First-principles data

Crystal & Symmetry & Case & Theory & Remark & Calculated electronic band gap [eV] & experiment \\
\hline
BaZn2As2 & Pnma & (010) surface, 4.2 Å film & LDA & - & 0.86 & bulk BaZn2As2 (tetragonal ThCr2Si2-type (beta), I4/mmm): band gap = 0.23 eV (ceramic, four-probe dc conductivity) \\
GeSi$_{2}$N$_{4}$ & Cc, #9 & - & GLLB-SC & - & 5.31 & - \\
24H-CdI$_{2}$ & - & nanosheet, 4 layers & PBE0@PBE & - & 3.96 & bulk CdI2 (phase not stated): band gap = 3.5 eV \\
AgInSTe (11-20) & R3m, #160 & 4.0 Å film & PBE+D3(BJ) & - & 2.53 & - \\
BaCa$_{3}$Zr$_{4}$O$_{12}$ & P-42m, #111 & - & HSE03 & - & 5.04 & - \\
NbN & I41md & (110) surface, 7.2 Å film & PW91 & doubtful: the gap is so narrow that the bands may be crossed or inverted & 0.11 & bulk NbN (phase not stated): band gap = 0 eV (a metal, no gap) \\
NaLi3H8O4Cl4 & C2/m & - & HSE06@PBE & - & 6.51 & - \\
w-BN (11-20) & P6$_{3}$mc, #186 & 7.7 Å film & PBE & - & 3.98 & bulk BN (phase not stated): band gap = 6.4 eV (300 K, indirect) \\
Mn$_{2}$AlB$_{2}$ MAB phase (100) & Cmmm, #65 & 10.1 Å film & PBE & - & 0.00 & bulk Mn2AlB2 (Cmmm): band gap = 0 eV (metallic, no gap) \\
Ta$_{2}$NbSi$_{6}$ (001) & C222, #21 & 19.7 Å film & RPBE & - & 0.00 & - \\
Pd$_{6}$Si$_{2}$Ge & P-6, #174 & - & WC & - & 0.00 & - \\
WMoO$_{6}$ & Pm, #6 & nanosheet, 1 layer & HSE06@PBE & - & 2.75 & - \\
SnSiO4 & Pmn21 & - & GW (G₀W₀@PBEsol) & - & 3.57 & - \\
WMo (001) & P2$_{1}$/m, #11 & 15.6 Å film & PBE & - & 0.00 & - \\
In$_{4}$ScAlAs$_{5}$N & P3m1, #156 & - & HSE06 & - & 0.21 & - \\
Ca$_{10}$ZnCdO$_{12}$ & C2/m, #12 & - & HSE06@PBE & - & 4.75 & - \\
β-NaFeO2-type MgSiN$_{2}$ & - & - & HSE06 & - & 5.36 & band gap = 5.6 eV (X-ray emission and absorption) \\
In$_{3}$PAsSb (100) & Imm2, #44 & 8.7 Å film & LAK & - & 1.04 & - \\
Au (001) & - & 4.2 Å film & PBEsol & - & 0.00 & bulk Au (Fm-3m): band gap = 0 eV (a metal, no gap) \\
ZnP$_{2}$ & - & film, in (001) orientation,, about 14 Å thick, with Sb for the outermost P & PBE+D3(BJ) & - & 1.27 & - \\
GaSb & - & film, in (110) orientation,, about 9 Å thick, with P for the outermost Sb & HSE06@PBE & - & 0.76 & - \\
Sb$_{2}$S$_{3}$ & C2/m, #12 & nanosheet, 1 layer & r²SCAN+D3(BJ) & - & 1.58 & bulk Sb2S3 (stibnite, Pnma): band gap = 1.72 eV \\
theta-Al$_{2}$O$_{3}$ & - & - & r2SCAN & - & 5.55 & band gap = 7.4 eV (θ) \\
TaWSe$_{4}$ & Pmmn, #59 & - & PBEsol & - & 0.00 & - \\
SiCO$_{4}$ (110) & C222$_{1}$, #20 & 13.3 Å film & PBE0@PBE & - & 5.95 & - \\
GeSi$_{3}$O$_{8}$ & C2, #5 & - & HSE06@PBE & - & 6.86 & - \\
SiGe (11-20) & P-3m1, #164 & 9.9 Å film, hydrogen-capped & HSEsol & - & 1.71 & Si0.5Ge0.5 (alloy, amorphous): optical gap = 1.43 eV (film, hydrogenated a-Si,Ge:H, about 50 at.% Ge, magnetron sputtered, Tauc plot) \\
FeSi-type RuGe & - & - & LDA & doubtful: the gap is so narrow that the bands may be crossed or inverted & 0.12 & band gap = 0.15 eV (B20 cubic, ceramic, electrical resistivity) \\
InGaSe$_{2}$ & P6$_{3}$mc, #186 & - & HSE06@PBE & - & 1.06 & - \\
monoclinic Ga$_{2}$O$_{3}$ (100) & - & 11.9 Å film & HSE06@PBE & - & 3.94 & bulk Ga2O3 (β, C2/m): optical gap = 4.7 eV (single crystal, (100) face, UV transmission) \\
Li$_{4}$H$_{3}$O$_{3}$Cl & P2$_{1}$/m, #11 & - & HSE06@PBE & - & 6.41 & - \\
TaN (11-20) & P-6m2, #187 & 8.7 Å film & LDA (VWN) & - & 0.00 & bulk TaN (ε, hexagonal B35): band gap = 0 eV (a metal, no gap) \\